NdCrGe3 (P63/mmc): calculated and measured properties

### Lattice constant c
| source | value | notes |
|---|---|---|
| GGA-PBE | 5.73 Å | calculated |
| measured | 5.691 Å | 295 K, diffraction |

### Volume
| source | value | notes |
|---|---|---|
| GGA-PBE | 18.82 Å³/atom | calculated |
| r²SCAN | 19.27 Å³/atom | calculated |
| measured | 18.50 Å³/atom | 295 K, diffraction |

### Lattice constant a
| source | value | notes |
|---|---|---|
| GGA-PBE | 6.159 Å | calculated |
| measured | 6.126 Å | 295 K, diffraction |